First-principles data

compound & space group & system & method & result & observed \\
\hline
InGe3N5 & Pna21 & - & r²SCAN & magnetization M 0.00 μB per atom & - \\
BiS2 & C2/m & - & r2SCAN+rVV10 & compression modulus 38 GPa & bulk modulus 35.5 GPa (monoclinic high-pressure phase, powder XRD in diamond anvil cell) \\
RhTaMoO7 & P-1 & - & r2SCAN+rVV10 & magnetization M 0.00 μB per atom & - \\
Sc2MoO6 & C2/c & spin-restricted & r²SCAN & ρ 4.68 g/cm³; cohesive energy 6.49 eV atom⁻¹ & - \\